Simulation summary

Calculations on orthorhombic NaLiCu$_{2}$O$_{2}$ (Immm, no. 71) with DFT (PBEsol) yield an enthalpy of formation of -1.0 eV/atom.
Calculations on wurtzite AlAs (P63mc) (+1.5% uniaxial strain along [1-100], other dimensions held) with CHGNet 0.3.0 (machine-learned potential) yield a lowest Γ-point phonon frequency excluding acoustic modes (imaginary reported as negative) of 65.61 cm⁻¹.
Calculations on rhombohedral NaLiNb$_{2}$O$_{6}$ (R3, no. 146) (-1% (10$\bar{1}$0) biaxial strain) with DFT (PBE) yield an atomic volume of 12 Å3/atom.
With HSE06@PBE, we obtain for Zn4S3Se (P3m1) (-2% uniaxial strain along [11-20]) a computed electronic band gap of 2.6 eV.
In the lab, KCrS2 (R-3m) shows an ordered moment of 3.04 μB (powder, for Cr, neutron diffraction). Calculations on rhombohedral KCrS$_{2}$ (R$\bar{3}$m, no. 166) with DFT (PBEsol) yield a highest spin magnetic moment among all atomic sites of 2.900 Bohr magnetons.
With DFT (PBEsol), we obtain for rhombohedral CuGaOSe (R3m, no. 160) (under 3 GPa pressure) a unit-cell edge length a of 3.503 Å, a c of 17.62 Å, a ρ of 6.073 g/cm3, a ⟨d$_{NN}$⟩ of 2.105 Å, a shortest Cu nearest-neighbour distance of 2.044 Å and a distance from Cu to its farthest first-shell neighbor of 2.280 Å.
Measurements on BiOCl (P4/nmm) at ambient pressure find a volume of 18.59 Å³/atom (diffraction). Calculations on tetragonal BiOCl (P4/nmm, no. 129) (under 2 GPa pressure) with PBE+D3(BJ) yield an atomic volume of 18 Å3/atom.
When LiNbO3 (R3c) is measured, the smallest direct gap is 4.3 eV (single crystal, 298 K, direct transition). Calculations on paraelectric LiNbO$_{3}$ (R$\bar{3}$c, no. 167) with GW (G0W0@PBE) yield a computed lowest direct band-gap energy E$_{dir}$ of 3.745 eV.
In experiments on YPO4 (I41/amd), the optical gap is 8.55 eV (powder, 7 K, exciton peak in VUV luminescence excitation spectrum). Calculations on xenotime YPO$_{4}$ with DFT (PBEsol) yield a computed lowest direct band-gap energy E$_{dir}$ of 6.068 eV.
With DFT (r2SCAN), we obtain for a 2D sheet of GaTe (isotropic in-plane strain of -2%) a ⟨d$_{NN}$⟩ of 2.540 Å, a thickness between the outermost atoms of 5.017 Å, a shortest Ga nearest-neighbour distance of 2.430 Å and a distance from Ga to its farthest first-shell neighbor of 2.650 Å.
Calculations on Si2GeSn (Pmm2) (+3% biaxial strain in the (001) plane) with DFT (PBEsol) yield a lowest Γ-point phonon frequency excluding acoustic modes (imaginary reported as negative) of 79.44 cm⁻¹.
With PET-MAD-S 1.6 (machine-learned potential), we obtain for monoclinic ordered ZnS$_{0.75}$Te$_{0.25}$ (Cm, no. 8) an atomic volume of 22 Å3/atom.